- ordered Si0.4375Ge0.5625 (P3m1, no. 156), +0.8% strain applied along the [0001] axis: WC energy relative to the unstrained structure 0.743 meV atom⁻¹, stress along the uniaxial loading direction (positive for tension) 1.399 GPa
- SrPb5Si2Cl4 (C2/m, no. 12): r2SCAN+SOC density of states within about 0.4 eV of the Fermi energy 0.213 states/eV per atom
- BiO2 (C2/c, no. 15), -1.6% strain applied along the [100] axis: DFT-HSE06 (remark: doubtful: this method may have relaxed the cell to another structure than the given one; without LO-TO splitting) top zone-centre optical mode 702 1/cm
- ZnGa2SeSTe2 (P1): PBEsol+U calculated bandgap 1.3 eV
- SrV2O6 (C2/m, no. 12), under 6 GPa pressure: DFT-r2SCAN calculated E_g^dir 2.909 eV
- Ti3SSe5 (P3m1, no. 156): EV93 calculated bandgap 0.0 eV
- MgY3N (Pm-3m), +1.5% biaxial strain in the (001) plane: SCAN energy relative to the unstrained structure 3.403 meV atom⁻¹, direction-averaged in-plane stress σ_ip (positive for tension) 1.601 GPa
- KNaPbHgCl6 (R3, no. 146): LAK volume 29 A^3/atom
- YInO3 (R3c, no. 161): MACE-MPA-0 (machine-learned potential) volume 14 A^3/atom; vs experiment: YInO3 (P63cm): volume 13.86 Å³/atom (diffraction)
- MnAu5 (P-62m, no. 189), under 6 GPa pressure: DFT-r2SCAN volume 17 A^3/atom
- Be3Zn2SeTe4 (R3m), -0.75% uniaxial strain along [11-20]: DFT-r2SCAN energy relative to the unstrained structure 0.383 meV atom⁻¹, stress along the uniaxial loading direction (positive for tension) -0.693 GPa
- Fr2NbSeCl5 (I4mm): DFT-r2SCAN lowest Γ-point phonon frequency excluding acoustic modes (imaginary reported as negative) 35.12 1/cm, average high-frequency dielectric constant 3.216, orientationally averaged refractive index in the long-wavelength limit 1.793, signed birefringence (n_ε − n_ω) 0.087
- NbFe2In (Fm-3m, no. 225), under biaxial strain of +2% in the (110) plane, other dimensions fixed: MACE-MPA-0 (machine-learned potential) energy relative to the unstrained structure 12.58 meV atom⁻¹, direction-averaged in-plane stress σ_ip (positive for tension) 6.349 GPa
- Cs2RbNbSe3Te (Cm, no. 8): DFT-PBEsol bulk modulus 13 GPa
- Cs4AgI3 (Cmmm), at 2 GPa: DFT (LDA) volume 46 A^3/atom
- Sc3Al4Ge2 (P-62m, no. 189): DFT-r2SCAN volume 18 A^3/atom